How well do first-principles methods describe Ta7Fe3B8 (P6/mmm)?

### Lattice constant c
| source | value | notes |
|---|---|---|
| measured | 3.293 Å | 295 K, diffraction |
| DFT (PBE) | 3.306 Å | calculated |

### Lattice constant a
| source | value | notes |
|---|---|---|
| measured | 8.279 Å | hexagonal Nb7Fe3B8 type, powder X-ray diffraction |
| DFT (PBE) | 8.302 Å | calculated |

### Band gap
| source | value | notes |
|---|---|---|
| measured | 0 eV | metallic, no gap |
| r2SCAN meta-GGA | 0.00 eV | calculated |
| DFT (PBE) | 0.00 eV | calculated |

### Volume
| source | value | notes |
|---|---|---|
| measured | 10.86 Å³/atom | 295 K, diffraction |
| DFT (PBE) | 10.95 Å³/atom | calculated |
| r2SCAN meta-GGA | 10.88 Å³/atom | calculated |